Nb4TiCN4 (space group P-6m2) | PET-OMat-S (machine-learned potential) | elastic tensor component C44 157.7 GPa | Hill-averaged Poisson ratio 0.236 | longitudinal wave velocity of the polycrystalline aggregate 8.505 km s⁻¹ | transverse elastic wave velocity in the polycrystal 4.997 km s⁻¹ | Debye temperature derived from elastic moduli 741.3 K [experimental value: Nb4TiCN4 (alloy, Fm-3m): Poisson's ratio 0.24 (sound velocity)]
TiAg2In (space group F-43m) | PBEsol | elastic tensor component C44 73.78 GPa | polarization-averaged intraband plasma energy 3.625 eV | mean ρ0 × λ over crystal directions 13.70 10⁻¹⁶ Ω m² | Hill-averaged Poisson ratio 0.386
tetragonal LaVO4 (space group I41/amd) | PBEsol | elastic tensor component C44 34.35 GPa | highest zone-center phonon frequency of the computed cell 869.2 cm^-1 | Hill-averaged Poisson ratio 0.364 | longitudinal wave velocity of the polycrystalline aggregate 5.878 km s⁻¹ | transverse elastic wave velocity in the polycrystal 2.720 km s⁻¹ | Debye temperature derived from elastic moduli 370.5 K
HfTiGe2Te2 (space group P4mm) | HSE06 | elastic tensor component C44 73.01 GPa | Hill-averaged Poisson ratio 0.218 | longitudinal wave velocity of the polycrystalline aggregate 4.764 km s⁻¹ | transverse elastic wave velocity in the polycrystal 2.861 km s⁻¹ | Debye temperature derived from elastic moduli 346.4 K
Sc4InGaN2 (space group P-6m2) | PET-OMat-S (machine-learned potential) | elastic tensor component C44 60.66 GPa | Hill-averaged Poisson ratio 0.219 | longitudinal wave velocity of the polycrystalline aggregate 6.093 km s⁻¹ | transverse elastic wave velocity in the polycrystal 3.653 km s⁻¹ | Debye temperature derived from elastic moduli 471.0 K
Nb3AlCN (space group P-3m1) | PET-OMAD-S (machine-learned potential) | elastic tensor component C44 140.5 GPa | Hill-averaged Poisson ratio 0.269 | longitudinal wave velocity of the polycrystalline aggregate 6.887 km s⁻¹ | transverse elastic wave velocity in the polycrystal 3.871 km s⁻¹ | Debye temperature derived from elastic moduli 544.8 K
DyY2Si6 (space group R-3m) | PET-OMat-S (machine-learned potential) | elastic tensor component C44 42.00 GPa | Hill-averaged Poisson ratio 0.418
MgCdHg2Se4 (space group I-42m) | PET-OMAD-S (machine-learned potential) | elastic tensor component C44 21.18 GPa | Hill-averaged Poisson ratio 0.368 | longitudinal wave velocity of the polycrystalline aggregate 3.287 km s⁻¹ | transverse elastic wave velocity in the polycrystal 1.503 km s⁻¹ | Debye temperature derived from elastic moduli 166.2 K
CsNaZn2Sb2 (space group P-3m1) | SevenNet-l3i5 (machine-learned potential) | elastic tensor component C44 8.41 GPa | Hill-averaged Poisson ratio 0.274 | longitudinal wave velocity of the polycrystalline aggregate 2.927 km s⁻¹ | transverse elastic wave velocity in the polycrystal 1.633 km s⁻¹ | Debye temperature derived from elastic moduli 171.7 K
BaNiZnAl2 (space group I4mm) | PET-OMat-S (machine-learned potential) | elastic tensor component C44 33.60 GPa | Hill-averaged Poisson ratio 0.314 | longitudinal wave velocity of the polycrystalline aggregate 3.830 km s⁻¹ | transverse elastic wave velocity in the polycrystal 1.996 km s⁻¹ | Debye temperature derived from elastic moduli 240.3 K
Ti2Al3 (space group P4/m) | PET-MAD-S 1.6 (machine-learned potential) | elastic tensor component C44 98.83 GPa | Hill-averaged Poisson ratio 0.203 | longitudinal wave velocity of the polycrystalline aggregate 7.484 km s⁻¹ | transverse elastic wave velocity in the polycrystal 4.567 km s⁻¹ | Debye temperature derived from elastic moduli 597.4 K
Bi4S3SeTe2 (space group R3m) | PET-MAD-S 1.6+D3(BJ) (machine-learned potential) | elastic tensor component C44 19.47 GPa | Hill-averaged Poisson ratio 0.268
NaPbSb (space group P63mc) | PET-MAD-S 1.6+D3(BJ) (machine-learned potential) | elastic tensor component C44 16.83 GPa | Hill-averaged Poisson ratio 0.248 | longitudinal wave velocity of the polycrystalline aggregate 2.707 km s⁻¹ | transverse elastic wave velocity in the polycrystal 1.567 km s⁻¹ | Debye temperature derived from elastic moduli 164.7 K
RbIrSe2 (space group R-3m) | PET-OMAD-S (machine-learned potential) | elastic tensor component C44 31.76 GPa | Hill-averaged Poisson ratio 0.288 | longitudinal wave velocity of the polycrystalline aggregate 3.765 km s⁻¹ | transverse elastic wave velocity in the polycrystal 2.056 km s⁻¹ | Debye temperature derived from elastic moduli 238.9 K
BaCa3Zn2 (space group P4mm) | HSE06 | elastic tensor component C44 12.54 GPa | Hill-averaged Poisson ratio 0.212 | longitudinal wave velocity of the polycrystalline aggregate 3.553 km s⁻¹ | transverse elastic wave velocity in the polycrystal 2.148 km s⁻¹ | Debye temperature derived from elastic moduli 217.5 K
BaSr2Zn (space group P4/mmm) | MACE-MPA-0 (machine-learned potential) | elastic tensor component C44 10.52 GPa | Hill-averaged Poisson ratio 0.255 | longitudinal wave velocity of the polycrystalline aggregate 2.943 km s⁻¹ | transverse elastic wave velocity in the polycrystal 1.688 km s⁻¹ | Debye temperature derived from elastic moduli 159.1 K